Simulation summary

We ran vdW-DF3-opt2 on MgMoS₄ in C2/m and found that its magnetization M is 0.00 μB/atom.

When copper(II) nitrate in P2₁/c is calculated with r2SCAN+U+rVV10, the K0 is 18 GPa.

When AsP₁₄S₂ in Pc is calculated with r2SCAN+rVV10, the rigidity modulus is 14 GPa and the Young's modulus (Y) is 36 GPa.

When Ba₂V₂Te₂O₁₁ in P2₁/m is calculated with r²SCAN, the mean atomic volume is 16.3 Å^3/atom. Measurements on it find a volume of 16.18 Å³/atom (293 K, diffraction).

We ran r²SCAN on Zr₇C₃O₆ in P3̄1m and found that its enthalpy of formation is -2.44 eV per atom.

We ran r²SCAN on the (111) facet of NaSb₃O₈ in P2₁/c and found that its VBM depth below vacuum is 6.72 eV.

We ran r²SCAN on Cu₃CrS₄ in P4̄3m and found that its enthalpy of formation is -0.51 eV per atom.

We ran r2SCAN+U on K3Ni2IO9 in P63/mmc and found that its mean atomic volume is 14.5 Å^3/atom.

When H4Si3O4 in P21/c is calculated with r2SCAN+D4, the magnetization M is 0.00 μB/atom.

We ran r²SCAN on Ca₂ThMoO₄(PO₄)₂ in I4₁/amd and found that its enthalpy of formation is -3.04 eV per atom.

When Co4GaAl3 in Im-3m is calculated with r²SCAN, the spin polarization P of the electric current (P < 0 for minority spin) is 0.00 %, the smallest principal plasma frequency is 4.25 eV, the largest principal value of the plasma frequency tensor is 4.25 eV, the resistivity scaling figure of merit ρ0 × λ is 19.1 10⁻¹⁶ Ω m², the best-axis resistivity scaling figure of merit ρ0 × λ is 19.1 10⁻¹⁶ Ω m² and the resistivity scaling figure of merit ρ0 × λ (worst axis) is 19.1 10⁻¹⁶ Ω m².

When Bi₇O₈(SO₄)₃ in P1 is calculated with r²SCAN, the rigidity modulus is 39 GPa and the Young's modulus (Y) is 103 GPa.

We ran HSE on Ga₆Te₅Se in P6̄2m and found that its calculated bandgap is 1.22 eV.

We ran r²SCAN on CdInGaGeN₄ in I4̄ and found that its calculated bandgap is 0.95 eV.

When Pb₂Ti₃O₈ in C2/m is calculated with HSE, the calculated smallest direct band-gap energy Eg,dir is 3.10 eV.

We ran r2SCAN+rVV10 on ThSc3Zr6Pt7Au3Pb7Sn3 in R3m and found that its rigidity modulus is 55 GPa and its Young's modulus (Y) is 144 GPa.